According to SevenNet-l3i5 (machine-learned potential), BaSrZrPbO6 (space group F-43m) has an E_f of -2.44 eV/atom.

According to PBE, IrIn (space group Pm-3m, #221) ((001)-plane biaxial strain: +3%, cell clamped out of plane) has a lowest zone-center optical phonon frequency (negative if imaginary) of 123.4 cm^-1.

According to PBE+D3, Sn3SiC4 (space group P-43m, #215) (ε_biax = +0.8% in the (001) plane) has a hole conductivity effective mass (directional harmonic mean) of 0.513 m_0, an energy relative to the unstrained structure of 1.486 meV per atom and a mean in-plane stress (negative in compression) of 1.994 GPa.

According to PBE, CaB2PtO6 (space group R-3, #148) (ε_biax = +1.5% in the (10-10) plane) (remark: doubtful) has a hole conductivity effective mass (directional harmonic mean) of 2.365 m_0.

According to SevenNet-0 (machine-learned potential), Ru3Co6Cu5 (space group P3m1, #156) has a volume per atom of 12.0 A^3/atom.

At the PBEsol level, HfZrO4 (space group Pc) (-2% biaxial strain in the (100) plane) shows a volume per atom of 11.2 A^3/atom.

According to PW91, L10 FeNi (space group P4/mmm) (+1% biaxial strain in the (001) plane) has a density of states within about 0.2 eV of the Fermi energy of 0.624 states/eV per atom, an average Fermi velocity of 4.660 10⁵ m/s, a degree of spin polarisation around EF of -38.43 % and a maximum local spin moment of 2.620 Bohr magnetons. Experimentally, unstrained Fe0.5Ni0.5 (alloy, Fm-3m) has an ordered moment of 2.54 μB (single crystal, for Fe, 300 K, disordered, neutron scattering).

At the PBE level, L12 NbCo3 shows a lowest zone-center optical phonon frequency (negative if imaginary) of 183.6 cm^-1.

According to PBE, ferroelectric lithium tantalate (remark: doubtful) has an electron effective mass of 1.01 m_0.

According to PBE, Ba2CaHf3O9 (space group Amm2, #38) (under uniaxial strain of +1.2% in the [100] direction) has a lattice constant a of 4.213 Å, a unit cell dimension b of 5.883 Å, a unit-cell parameter c of 17.71 Å, a ρ_calc of 7.523 g/cc, a mean nearest-neighbor separation of 2.206 Å and a shortest Ba–neighbor distance in the first coordination shell of 2.884 Å.

According to PBEsol, Cs2PbSnCl6 (space group P4/m, #83) has a volume per atom of 33.7 A^3/atom.

At the vdW-DF-cx level, Li2TaNbO6 (space group R3, #146) (ε_biax = -0.75% in the (11-20) plane) shows an electron effective mass of 1.10 m_0.

According to revTPSS, InGaAs2 (space group P3m1, #156) (ε_biax = -1% in the (0001) plane) has a volume per atom of 25.3 A^3/atom.

According to LDA, SiGe (space group P3m1, #156) has a volume per atom of 20.6 A^3/atom.

According to HSE03, BaPbHf2O6 (space group P4/mmm) has a calculated energy band gap of 4.50 eV.

At the PBE level, V2AgO4 (space group I41/amd) (spins alternating (110) planes) shows a calculated energy band gap of 0.00 eV.

According to r2SCAN, SnSi3Ge4 (space group Cm, #8) (ε_biax = +1.5% in the (100) plane) has a longest center-to-vertex distance in the Ge coordination polyhedron of 2.603 Å and a (100) out-of-plane strain of -0.407 %.

According to PET-OMat-S (machine-learned potential), BFO (space group R3m, #160) has a volume per atom of 13.5 A^3/atom. In the lab, BiFeO3 (R3c) shows a volume of 12.40 Å³/atom (10 K, diffraction).

At the SevenNet-0 (machine-learned potential) level, CdZn3S3Se (space group R3m, #160) (ε_biax = +3% in the (0001) plane) shows a volume per atom of 23.3 A^3/atom.

According to PBE+D3(BJ), W2Mo2SSe7 (space group Cm, #8) ((100)-plane biaxial strain: +1.5%, cell clamped out of plane) (remark: doubtful) has an electron effective mass of 0.55 m_0.

At the r2SCAN level, HfSiC2 (space group R3m, #160) shows an E_f of -0.17 eV/atom.

At the PBE level, Cs2SnCdI6 (space group P4/m, #83) shows a lattice constant a of 8.525 Å, a unit-cell parameter c of 6.353 Å, a ρ_calc of 4.526 g/cc, a mean nearest-neighbor separation of 3.243 Å, a shortest Sn–neighbor distance in the first coordination shell of 3.165 Å and a longest center-to-vertex distance in the Sn coordination polyhedron of 3.176 Å.

At the LDA level, GaAlSb2 (space group R3m, #160) (uniaxially strained by -2.25% along [0001], zero transverse strain) shows a calculated energy band gap of 0.25 eV.

At the PBEsol level, HfMo (space group Pm-3m, #221) shows a density of states within about 0.2 eV of the Fermi energy of 1.728 states/eV per atom and an average Fermi velocity of 4.451 10⁵ m/s.